{"compound": "Cr3Si-type AlNb3", "method": "PET-OMAD-S (machine-learned potential)", "volume [Å³ per atom]": 17.0}
{"compound": "Cs2SiF6", "space_group": "Fm-3m", "system": "5 GPa", "method": "SevenNet-0 (machine-learned potential)", "volume [Å³ per atom]": 17.0}
{"compound": "LaMn2Si2", "space_group": "I4/mmm", "system": "-1.5% biaxial strain in the (001) plane", "lab value": "unstrained LaMn2Si2 (I4/mmm): volume = 17.96 Å³/atom (diffraction)", "method": "GGA-PBEsol", "volume [Å³ per atom]": 16.3}
{"compound": "vacancy-ordered double perovskite PtCs2Cl6", "lab value": "volume = 29.35 Å³/atom (diffraction)", "method": "SevenNet-l3i5 (machine-learned potential)", "volume [Å³ per atom]": 32.6}